Calculated properties

Formula; Space group; Case; Theory; Result; lab value
MoSi; P4/nmm; (103) surface; r²SCAN; work function 4.46 eV; -
HfZnGaAl; Pmmm; -; r²SCAN; bulk modulus 118 GPa; -
VS; Cmcm; -; r²SCAN; volume 15.9 Å³/atom; VS (P63/mmc): volume = 14.21 Å³/atom (diffraction)
Co3Ni2Pd; C2/m; (131) surface; r²SCAN; work function 4.85 eV; -